DFT results

AM05 run on Sr2ZrTiO6 [I4/m] finished: cell volume per atom = 12.8 Å3/atom
LDA+U run on Pb2HfTiO6 [P4mm] finished: cell volume per atom = 12.9 Å3/atom
GGA-PBEsol run on La2PbS4 [I-42d, No. 122], -1.6% biaxial strain in the (110) plane finished: cell volume per atom = 22.9 Å3/atom
PET-OMat-S (machine-learned potential) run on monoclinic LiYO2 [P21/c] finished: cell volume per atom = 13.2 Å3/atom [observed: volume = 12.87 Å³/atom (diffraction)]